Crystal & Symmetry & Case & Functional & Remark & Result & experiment \\
\hline
NaTmO$_{2}$ & I4$_{1}$/amd & +3% (001) biaxial strain & DFT (PBE) & - & magnetic moment 0.5 μB/atom & - \\
ordered Mg$_{0.5}$Cd$_{0.5}$Ca$_{4}$Se$_{5}$ & P3m1 & - & MACE-MPA-0 (machine-learned potential) & - & mean atomic volume 31 Å^3/atom & - \\
SbGaAs$_{2}$ & P$\bar{4}$m2 & - & DFT (PBE) & without LO-TO splitting & ω$_{max}$(Γ) 203 cm⁻¹ & - \\
SnSi9 & I-4m2 & -1% uniaxial strain along [001] & GFN1-xTB (tight binding) & - & strain energy E$_{s}$ 0.578 meV/atom; longitudinal stress in uniaxial tension (+) or compression (−) -0.806 GPa & - \\
Li$_{4}$CaB$_{2}$O$_{6}$ & Pnnm & -1.5% (100) biaxial strain & PET-MAD-S 1.6 (machine-learned potential) & - & mean atomic volume 10 Å^3/atom & - \\
alpha-RhBi$_{2}$ & - & - & DFT (PBE) & - & average DOS within approximately ±0.4 eV of the Fermi level 0.353 states/eV per atom & - \\
ordered CdSe$_{0.25}$S$_{0.25}$Te$_{0.5}$ & Pm & - & PET-OMat-S (machine-learned potential) & - & G$_{H}$ 13.68 GPa; Young's modulus E in the Hill approximation 36.85 GPa; Poisson's ratio (Hill) 0.347; longitudinal sound speed in the polycrystalline material 3.321 km s⁻¹; polycrystalline shear wave velocity 1.609 km s⁻¹; θ$_{D}$ from elastic constants 169.5 K & - \\
beta-Si$_{3}$N$_{4}$ & - & - & DFT (PBEsol) & - & static dielectric constant ε$_{0}$ 8 & static permittivity 7.9 (β, ceramic, 298 K) \\
ordered PbS$_{0.5}$Se$_{0.5}$ & R$\bar{3}$m & - & DFT (PBE) & - & ρ 7.661 g/cm3; mean distance to the closest neighbouring atom 3.035 Å; lattice parameter along the a axis 4.318 Å; unit-cell parameter c 21.16 Å; shortest interatomic distance involving Pb 3.015 Å & - \\
Pb$_{2}$SnTiO$_{6}$ & P4mm & - & MACE-MPA-0 (machine-learned potential) & - & mean atomic volume 14 Å^3/atom & - \\
RhGe & Pm$\bar{3}$m & - & DFT (PBE) & - & mean atomic volume 15 Å^3/atom & RhGe (Pnma): volume 15.01 Å³/atom (diffraction) \\
ordered In$_{0.75}$Ga$_{0.25}$P & Cm & -0.75% (001) biaxial strain & DFT-LDA & - & calculated E$_{g}$ 0.3 eV & In0.75Ga0.25P (P63mc): band gap 1.6 eV (nanostructure, 10 K, photoluminescence assigned to band-to-band emission) \\